Calculated properties

Within DFT-PBE, orthorhombic AlRbO$_{2}$ [No. 33] ((001) biaxial strain, ε = -3%) is found to have a volume of 15.5 Å³ per atom. In experiments on unstrained AlRbO2 (Fd-3m), the volume is 15.47 Å³/atom (diffraction). trigonal S [No. 152] was studied in DFT-r2SCAN (remark: doubtful: it relaxed to a cell whose proportions differ from the given one's by over 8%), where its elastic constant C33 equals 118.7 GPa, its elastic constant C44 equals 4.20 GPa, its Poisson's ratio (Hill average) equals 0.269, its longitudinal speed of sound in a polycrystal equals 3.221 km/s, its transverse speed of sound in a polycrystal equals 1.811 km/s and its elastic Debye temperature equals 198.7 K. In experiments on S (amorphous, glassy), the Poisson's ratio is 0.379 (273 K). In experiments on S (α, orthorhombic, Fddd), the Debye temperature is 250 K (40 K).